Simulation summary

Within MACE-MPA-0 (machine-learned potential), a neutral Cu interstitial (Cuᵢ) in NbSSe (P3m1) (36-site supercell, all Δμ = 0 relative to the elemental phases) (remark: doubtful: it includes the strain energy of another functional's geometry) is found to have a defect formation energy of -0.4 eV.
Fe2CoMn (P4/mmm) was studied in AM05, where its density of states within about 0.2 eV of the Fermi level equals 1.149 states/eV per atom, its spin polarisation near the Fermi level equals 13.25 % and its largest spin moment on one atom equals 2.273 μB.
A sheet of SnSSe (P3m1) (1 layer) was studied in HSE03, where its calculated smallest direct gap equals 1.956 eV.
Within HSE06@PBE, the (11-20) surface of Ga2AlP2As (P3m1) (7.8 Å film) is found to have a calculated band gap of 1.8 eV.
Within PBE+D2, NiRu (C2/m) (remark: doubtful: it includes the strain energy of another functional's geometry) is found to have an energy of formation of 0.1 eV/atom.
Pd substituting for Al in B2 ScAl (Pm-3m) (1 in 16) was studied in DFT (PBE), where its density of states within about 0.4 eV of the Fermi level equals 0.582 states/eV per atom.
Within DFT (PBEsol), Al₃Ga₂PSb₄ (R3m) (remark: without LO-TO splitting) is found to have a top optical phonon of 412 cm-1.
An In dopant on a Zr site (InZr) in cubic ZrSrO₃ (Pm-3m) (1 out of 8) was studied in DFT (PBE) (remark: doubtful), where its substitution energy equals 7.6 eV.
LaLu5ScAlO12 (Cm) was studied in DFT (r2SCAN), where its energy of formation equals -3.7 eV/atom.
Within DFT-LDA, a sheet of alpha-PbO (P4/nmm) (3 layers) is found to have a mean electron mass of 0.39 m_e.
A two-dimensional crystal of SnPS₃ was studied in DFT (PBEsol), where its ionization energy equals 5.8 eV.
A neutral Pb vacancy defect (VPb) in TiSnPb₂O₆ (P4mm) (40-site supercell, all Δμ = 0 relative to the elemental phases) was studied in r2SCAN+SOC (remark: doubtful: it includes the strain energy of another functional's geometry), where its defect formation energy equals 4.5 eV.
A neutral H vacancy defect (VH) (site 1 of 2) in NaH₆TeO₆F (R3) (30-site supercell, all Δμ = 0 relative to the elemental phases) was studied in DFT (PBE), where its defect formation energy equals 3.1 eV.
Within PBE+D3(BJ), a two-dimensional crystal of ZnCdCl₄ (C2/m) (1 layer thick) is found to have a mean distance to the nearest neighbour of 2.515 Å, a height between the outermost atoms of 2.889 Å, a lattice constant a of 3.688 Å and a lattice constant b of 6.446 Å.
TiSiC₂ (P3m1) was studied in DFT-LDA, where its hole mass (harmonic mean over directions) equals 0.313 m_e.
Within MACE-MPA-0 (machine-learned potential), NbTaLu₂O₈ (P2) is found to have a bulk modulus of 112 GPa.
The (11-20) surface of WMoC (R3m) (6.0 Å film) was studied in optB88-vdW, where its density of states within about 0.2 eV of the Fermi level equals 0.824 states/eV per atom.
Within DFT (PBE), AgAu₅ (C2/m) is found to have a lattice constant a of 15.21 Å, a lattice constant b of 2.963 Å, a lattice constant c of 5.054 Å, a density of 16.89 g/cm³, a mean distance to the nearest neighbour of 2.920 Å and a β of the conventional cell of 109.3 °.
Te substituting for Cl in monoclinic KO3Cl (P21/m) (1 in 8) was studied in r2SCAN+D3(BJ)-ATM, where its substitution energy equals -1.3 eV.
a (110)-oriented alpha-CsCl surface (t_film = 11.2 Å) was studied in DFT (r2SCAN), where its mean distance to the nearest neighbour equals 3.542 Å, its distance between the film's outermost nuclei equals 8.721 Å and its shortest distance between two atoms equals 3.539 Å.
Within rVV10, a Cd dopant on an In site (CdIn) (4-fold site) in In₂Zn₃Te₆ (P3m1) (1 out of 6) is found to have a substitution energy of -0.2 eV.
Within PBE0@PBE, a (100)-oriented In₂TeS surface (Pmn2₁) (t_film = 8.4 Å) is found to have a calculated smallest direct gap of 2.365 eV.
MnP-type PtGe (Pnma) was studied in r2SCAN+rVV10 (remark: doubtful: it includes the strain energy of another functional's geometry), where its energy of formation equals -0.5 eV/atom. Experimentally, it has a formation enthalpy of -90.79 kJ/mol (direct synthesis calorimetry).
Within WC, Zn₄Hg₂Se₅Te (P3m1) (remark: doubtful: it includes the strain energy of another functional's geometry) is found to have an energy of formation of -0.4 eV/atom.